First-principles data

Na2Se in P63/mmc, on the lattice of Na2S | PBE+D4 | calculated band gap 1.58 eV
B2 MgLi in Pm3̄m | DFT-PBE | bulk modulus 26 GPa
BaTaO₃ in Pm3̄m, (111) plane strained biaxially by +3%, remaining dimensions unchanged | DFT-PBE (remark: without LO-TO splitting) | highest zone-center phonon 466 cm⁻¹
ordered In₀.₅Al₀.₅Sb in P3m1 | DFT-PBEsol | volume 31.7 Å³ per atom
V3O4 in Fd-3m | DFT-PBEsol | formation energy -2.04 eV per atom
Ge9Si5 in R3m | DFT-PBEsol | volume 21.7 Å³ per atom
FeNiB2 in Amm2, -2% uniaxial strain along [010] | MACE-MPA-0 (machine-learned potential) | energy relative to the unstrained cell 2.014 meV/atom | uniaxial stress, positive in tension -4.182 GPa
Ba2LaFe3O9 in P-3m1, at 2.5 GPa | DFT (LDA) | magnetic moment 0.62 μB per atom
HfTi₂VO₈ in Cmmm | DFT-r2SCAN | magnetic moment 0.08 μB per atom
ordered HfSn₀.₅Si₀.₅O₄ in I4̄m2, (110) plane strained biaxially by -4.5%, remaining dimensions unchanged | DFT-PBEsol | electron effective mass 0.58 electron masses
ordered Ge₀.₇₅Si₀.₂₅O₂ in Immm, -3.6% axial strain along [100] at fixed cross-section | PBE0@PBE | calculated band gap 5.23 eV
Mg₂H₂GeO₅ in Imm2, +1.5% shear deformation between [010] and [001] | PBE0@PBE | calculated band gap 6.33 eV
YAlSi in Cmcm | vdW-DF-C09 | density of states within about 0.2 eV of the Fermi level 0.279 states/eV per atom
CdHgBiF in P6̄m2 | PBE+D3(BJ) | volume 29.1 Å³ per atom
1H-CaAlSi | DFT-r2SCAN | volume 22.4 Å³ per atom
gray Se | r²SCAN+D3(BJ) | volume 27.0 Å³ per atom; vs observed: volume = 27.10 Å³/atom (diffraction)
NbReSe4 in P-6m2 | PBE+D3(BJ) | volume 20.2 Å³ per atom
Si₂GeO₆ in C222, +1% biaxial strain parallel to (100) | rigid-ion Morse (force field) | energy relative to the unstrained cell 1.788 meV/atom | mean in-plane stress, positive in tension 1.927 GPa
Ag₃In in P3̄m1, +2.4% biaxial strain parallel to (0001) | DFT (LDA) | density of states within about 0.2 eV of the Fermi level 0.291 states/eV per atom | mean in-plane stress, positive in tension 3.767 GPa
ordered W₀.₅Mo₀.₅O₃ in P2₁, +0.8% biaxial strain parallel to (001) | PET-MAD-S 1.6 (machine-learned potential) | lowest optical phonon at the zone centre (negative if imaginary) 66.54 cm⁻¹
rock-salt TiC | DFT (LDA) | volume 9.7 Å³ per atom; vs observed: volume = 10.13 Å³/atom (diffraction)
Gd₂AlGe₃ in Pnma | PBE+U | magnetic moment 2.42 μB per atom
Ga₂AlP₃ in Cmc2₁ | GFN1-xTB (tight binding) | volume 22.1 Å³ per atom
cubic LaAlO3 in Pm-3m, -3% uniaxial strain along [111] | DFT-PBEsol | energy relative to the unstrained cell 12.32 meV/atom | uniaxial stress, positive in tension -12.15 GPa